In the lab, CoSbS (Pmn21) shows a volume of 17.15 Å³/atom (diffraction). DFT (r2SCAN) gives CoSbS (Pca21) a volume of 16.6 Å^3/atom.